rhombohedral GaGeSe [R-3m, rhombohedral], two-dimensional (2D) nanosheet, 1-layer
functional: HSE06+D3
calculated smallest direct gap: 1.357 eV

monoclinic CdC4N2H4Cl2 [C2/m, monoclinic]
functional: MS-B86bl
calculated smallest direct gap: 3.149 eV

orthorhombic cesium lead triiodide (CsPbI3) [Cmcm, orthorhombic]
functional: PBEsol
calculated smallest direct gap: 2.284 eV

(110) wolframite-type scandium niobate surface, t_film = 7.3 Å
functional: HSE12s
calculated smallest direct gap: 4.759 eV
measured: bulk ScNbO4 (monoclinic wolframite-type, P2/c): band gap 4.8 eV (powder, UV-vis diffuse reflectance)